Formula; Space group; System; measured; Theory; Remark; Result
LaLuGa2O6; P4/mmm; -; -; PBE; -; computed VBM–CBM gap 3.1 eV
AsIn₂P; Ima2; -; -; r²SCAN; -; "density 5.143 g/cm³; average nearest-neighbor distance 2.582 angstrom; unit-cell edge length a 8.493 angstrom; unit-cell parameter b 8.496 angstrom; cell parameter along the c axis 12.01 angstrom"
Mg₃O₈Zn₅; Pm; Pm order with 42% unlike pairs; -; optB88-vdW; -; ΔE_f -2.2 eV/atom
Al₃N₄Y; P4̄3m; at 4 GPa; -; HSE06@PBE; -; computed E_g^dir 4.567 eV
In2AlSb3; P3m1; +2% uniaxial strain along [11-20]; -; GW (G0W0@PBE); doubtful: the step to a band edge, which was taken from another method's bands, may not hold here; computed VBM–CBM gap 0.8 eV
HfMoN₂; P3̄m1; -1% biaxial strain in the (11-20) plane; -; PET-MAD-S 1.6 (machine-learned potential); -; "E_strain 3.957 meV atom⁻¹; average in-plane stress (tensile positive) -5.575 GPa"
rock-salt ZrN; Fm-3m; -; formation enthalpy = -365.3 kJ/mol (fcc metal lattice, 298 K); LDA; -; ΔE_f -2.2 eV/atom
Al₄CoCu₂Pt; Cmmm; +2% biaxial strain in the (100) plane, other dimensions held; -; PBEsol; -; "average nearest-neighbor distance 2.554 angstrom; smallest first-neighbour distance of platinum 2.626 angstrom; longest Pt bond length in the first coordination shell 3.024 angstrom"
BaCs₂S₄Ti; P3̄m1; -; -; PBE; -; "mean density of states in a window of roughly ±0.2 eV centred on E_F 0.794 states/eV per atom; spin polarization near the Fermi level 35.75 %; maximum spin magnetic moment on a single atom 0.624 μB"
GaAlO3; Cm; -3% biaxial strain in the (001) plane; GaAlO3 (alloy, R-3c): band gap = 6.45 eV (film, XPS energy-loss onset); GW (G0W0@PBEsol); -; computed E_g^dir 5.640 eV
Pd₄SiSn₃; R3; -; -; PBE; -; "density 9.135 g/cm³; average nearest-neighbor distance 2.571 angstrom; unit-cell edge length a 7.685 angstrom; cell parameter along the c axis 8.636 angstrom; Sn-site bond length averaged over the 13 nearest neighbours 3.064 angstrom"
GeN₈Si₅; Cc; +2.25% shear strain between [001] and [010]; -; AM05; doubtful; reciprocal of the direction-averaged inverse hole effective mass 1.387 m_0
anatase TiO2; I41/amd; -3% biaxial strain in the (100) plane, other dimensions held; -; Buckingham (force field); -; wavenumber of the lowest-lying optical phonon at the Brillouin zone centre (negative if imaginary) 220.7 1/cm
MgFeCr4O8; Imm2; -0.75% uniaxial strain along [100]; -; PBEsol; -; maximum spin magnetic moment on a single atom 3.528 μB
Cd₄SSe₃; P4/mmm; -; -; rev-vdW-DF2; doubtful; mean density of states in a window of roughly ±0.2 eV centred on E_F 0.155 states/eV per atom
O₃SrZr; Imma; -1.6% biaxial strain in the (001) plane; unstrained O3SrZr (Pnma): volume = 13.79 Å³/atom (diffraction); PET-OMat-S+D3(BJ) (machine-learned potential); -; volume per atom 14 Å3/atom
MgO; Fm-3m; -; Debye temperature = 946 K (periclase, single crystal); rigid-ion Morse (force field); -; Θ_D (elastic) 836.1 K
δ-MoN; P6₃mc; +0.5% uniaxial strain along [0001]; unstrained MoN (P63mc): volume = 10.01 Å³/atom (diffraction); PET-OMAD-S (machine-learned potential); -; volume per atom 10 Å3/atom
AgLiSb₂Sn; P4̄m2; -; -; PET-OMat-S (machine-learned potential); -; wavenumber of the lowest-lying optical phonon at the Brillouin zone centre (negative if imaginary) 31.12 1/cm
PbSi₆Sn; R3m; on the lattice of SnGeSi6; -; GFN1-xTB (tight binding); -; wavenumber of the lowest-lying optical phonon at the Brillouin zone centre (negative if imaginary) -33.07 1/cm
O₆Pb₂TiZr; P4mm; -; -; PBEsol+U; -; computed VBM–CBM gap 2.4 eV
F₃LiMn; R3̄c; -; -; PBE; not the ground state; "maximum spin magnetic moment on a single atom 4.588 μB; structural energy difference relative to the Pccn form 10.26 meV atom⁻¹"
In6P5As; P-4m2; -; -; GFN1-xTB (tight binding); -; "Hill-averaged shear modulus G_H 22.87 GPa; Young's modulus (Voigt–Reuss–Hill average) 61.43 GPa; C11 101.0 GPa; C12 39.81 GPa; C13 54.75 GPa; C33 85.64 GPa"
InN₃Sc₂; Immm; -1.2% uniaxial strain along [100]; -; PBE; -; "E_strain 1.832 meV atom⁻¹; tension-positive uniaxial stress -4.112 GPa"
Ge₂Nb; I4/mmm; -; -; PBEsol; -; Θ_D (elastic) 506.7 K
β-FeB; Pnma; +1.6% biaxial strain in the (001) plane, other dimensions held; unstrained FeB (Pnma): ordered moment = 1.1 μB (for Fe, 4 K, magnetisation); LDA; -; "mean density of states in a window of roughly ±0.2 eV centred on E_F 0.856 states/eV per atom; spin polarization near the Fermi level -76.53 %; maximum spin magnetic moment on a single atom 1.151 μB"
B20 AlPt; -; -; -; PBE; -; volume per atom 15 Å3/atom
AuGaI₄; C2/m; at 3 GPa; -; LDA; doubtful: the gap is so narrow that the bands may be crossed or inverted; computed VBM–CBM gap 0.1 eV
AlAs₂In₂Sb; Cm; -; -; PET-OMAD-S (machine-learned potential); without LO-TO splitting; highest phonon wavenumber at q = 0 (without LO–TO splitting) 333 1/cm
B₃N₄Sc; P6̄m2; -; -; LDA; doubtful: it includes the strain energy of another functional's geometry; ΔE_f -0.1 eV/atom
AgKO; I4/mmm; +4.5% shear strain between [110] and [001]; -; PBEsol; -; average electron effective mass 0.55 m_0
Cs2RbI3; I4/mmm; +3% uniaxial strain along [001]; -; MACE-MPA-0+D3(BJ) (machine-learned potential); -; volume per atom 55 Å3/atom